SbVBr8 (space group P2) by LDA (remark: doubtful: it includes the strain energy of another functional's geometry) -> ΔE_f -0.94 eV atom⁻¹
PdAu7 (space group Cmmm) by PBEsol -> mean density of states in a window of roughly ±0.2 eV centred on E_F 0.327 states/eV per atom
Pb2HfTiO6 (space group Fm-3m), biaxially strained by +2% in the (001) plane by LDA -> theoretical min. direct gap 2.221 eV
3R-MoSSe (space group R3m) by GFN1-xTB (tight binding) (remark: doubtful: it relaxed to a cell whose proportions differ from the given one's by over 8%) -> average volume per atom 18.6 Å^3/atom
zinc-blende CdTe (space group F-43m), +3% biaxial strain in the (111) plane, other dimensions held by PBE -> strain-induced change in total energy 14.67 meV atom⁻¹, avg. in-plane stress (+ = tension) 2.169 GPa
PbSi3C3Sn (space group P3m1), biaxially strained by -1.6% in the (0001) plane by r²SCAN+rVV10 -> strain-induced change in total energy 10.65 meV atom⁻¹, avg. in-plane stress (+ = tension) -7.227 GPa
Rb3MnCu2F9 (space group P4/mmm) by PBE+U -> ΔE_f -2.58 eV atom⁻¹
Tl2SiF6 (space group Fm-3m), -1% biaxial strain in the (111) plane by PBEsol -> theoretical min. direct gap 4.789 eV
Ni3Cu5 (space group Cm), biaxially strained by +1.5% in the (001) plane by EAM (force field) -> average volume per atom 11.8 Å^3/atom
PbSi4C2Ge3 (space group R3m), biaxially strained by -2.4% in the (0001) plane by rev-vdW-DF2 -> average volume per atom 16.9 Å^3/atom
NbP (space group Fm-3m) by RPBE -> theoretical E_g 0.00 eV [expt.: NbP (non-centrosymmetric tetragonal, I41md): band gap 0 eV (metallic, no gap)]
ordered AlP0.375As0.625 (space group Pm) by HSE06@PBE -> theoretical min. direct gap 2.034 eV
KCdF3 (space group P4/mmm), with the lattice vectors of KCoF3 by PBE -> ⟨d_NN⟩ 2.214 Å, average distance from the Cd site to its 6 nearest neighbors 2.049 Å
Ge2Al2O5 (space group P-3m1) by r2SCAN (remark: doubtful: it includes the strain energy of another functional's geometry) -> ΔE_f -1.87 eV atom⁻¹
SC16 AlAs by GFN1-xTB (tight binding) -> VRH shear modulus G 35.53 GPa, polycrystalline Young's modulus (Hill) 90.57 GPa, elastic tensor component C11 115.4 GPa, elastic tensor component C12 42.71 GPa, elastic tensor component C44 35.00 GPa, Voigt-Reuss-Hill Poisson ratio ν_VRH 0.275 [expt.: AlAs (F-43m): shear modulus 42.4 GPa, Young's modulus 116 GPa; AlAs (zincblende, F-43m): Poisson's ratio 0.26]
Cd2ZnS2Se (space group I-4m2), biaxially strained by +1% in the (001) plane by PET-OMat-S (machine-learned potential) -> average volume per atom 25.3 Å^3/atom
spinel Y2CdS4 (space group Fd-3m), biaxially strained by +0.5% in the (001) plane by r2SCAN -> effective mass of electrons 0.26 m_0
Ir3Ni3Cd8 (space group C2/m), biaxially strained by +2.4% in the (010) plane by r2SCAN -> mean density of states in a window of roughly ±0.4 eV centred on E_F 0.699 states/eV per atom
Al7P6As (space group Cm) by PBEsol -> VRH shear modulus G 44.80 GPa, polycrystalline Young's modulus (Hill) 114.3 GPa, Voigt-Reuss-Hill Poisson ratio ν_VRH 0.275, empirical-model Hv 6.765 GPa, polycrystalline longitudinal sound velocity 7.503 km s⁻¹
2H-WSe2 (space group P63/mmc), at 3 GPa by PBE+D3(BJ) -> low-frequency dielectric constant 14.1 [expt.: WSe2 (P63/mmc) at ambient pressure: static permittivity 9 (along c)]
vacancy-ordered double perovskite Cs2PtCl6 (space group Fm-3m), +0.5% uniaxial strain along [111] by PBEsol -> average volume per atom 29.5 Å^3/atom [expt.: unstrained Cs2PtCl6 (Fm-3m): volume 29.35 Å³/atom (diffraction)]
AlBN2 (space group P3m1) by PBEsol -> incompressibility 253 GPa
TiRu3O8 (space group P2/m) by r²SCAN+D3(BJ) -> mean density of states in a window of roughly ±0.4 eV centred on E_F 0.531 states/eV per atom
Li2TaNbO6 (space group Cm) by PBE -> ΔE_f -2.59 eV atom⁻¹
Sr2HfSnO6 (space group Fm-3m) by PBEsol -> average volume per atom 13.6 Å^3/atom
Pd3Au2CuSn2 (space group Pmm2) by rVV10 -> mean density of states in a window of roughly ±0.2 eV centred on E_F 0.374 states/eV per atom
Ni6BSi2 (space group P-62m), biaxially strained by -0.5% in the (0001) plane by PBEsol -> mean density of states in a window of roughly ±0.2 eV centred on E_F 0.451 states/eV per atom
BiSbTe3 (space group P2_1/m) by HSE06 -> theoretical E_g 0.41 eV
monoclinic HfO2 (space group P2_1/c), uniaxial strain ∥ [010]: +1.5% by PBE -> average volume per atom 11.7 Å^3/atom [expt.: unstrained HfO2 (P21/c): volume 11.53 Å³/atom (diffraction)]
In5GaNAs5 (space group Cm) by PBEsol -> D_calc 5.780 g cm⁻³, ⟨d_NN⟩ 2.420 Å, lattice parameter a 15.29 Å, b 4.135 Å, unit-cell parameter c 9.739 Å, lattice angle β of the conventional cell 105.5 deg
GeBiSb3Te7 (space group P3m1) by HSE06@PBE (remark: doubtful: the step to a band edge, which was taken from another method's bands, may not hold here) -> theoretical E_g 0.33 eV
ordered Mg0.25Zn0.75O (space group P3m1), biaxially strained by -1% in the (0001) plane by WC -> theoretical min. direct gap 1.077 eV [expt.: Mg0.25Zn0.75O (alloy, wurtzite, P63mc): band gap 3.8 eV (film, 300 K, optical absorption)]